Simulation summary

As measured, CaTa4O11 (P6322) has a volume of 12.81 Å³/atom (diffraction).
Task: estimate the MS2 result for CaTa4O11 (space group P6_322, hexagonal).
Answer: average volume per atom 13 A^3/atom

Experiment gives TaAl3 (I4/mmm) a volume of 15.75 Å³/atom (293 K, diffraction).
Q: What does RPBE give for D022 TaAl3 (space group I4/mmm)?
A: The average volume per atom is 16 A^3/atom.

Experiment gives TmTe (Fm-3m) a volume of 31.82 Å³/atom (diffraction).
Task: estimate the r²SCAN result for NaCl-type TmTe (4f electrons in the valence).
Answer: average volume per atom 31 A^3/atom

Experiment gives TmAu (Pm-3m) a volume of 21.73 Å³/atom (diffraction).
Q: What does vdW-DF2 give for CsCl-type TmAu?
A: The average volume per atom is 24 A^3/atom.

As measured, Li2MoO3(TeO3) (P21/c) has a volume of 12.17 Å³/atom (293 K, diffraction).
Q: What does rVV10 give for Li2MoO3(TeO3) (space group P21/c)?
A: The average volume per atom is 12 A^3/atom.

When CdSe (P63mc) is measured, the volume is 28.05 Å³/atom (diffraction).
Q: What does PBEsol, at 300 K with vibrations, on the crystal relaxed again in that give for wurtzite CdSe (space group P6_3mc, hexagonal)?
A: The average volume per atom is 28 A^3/atom.

Task: estimate the vdW-DF3-opt2 result for BiTeI (space group P3m1, trigonal).
Answer: average volume per atom 38 A^3/atom

Q: What does vdW-DF3-opt2 give for Heusler Pd2HfAl (space group Fm-3m)?
A: The average volume per atom is 16 A^3/atom.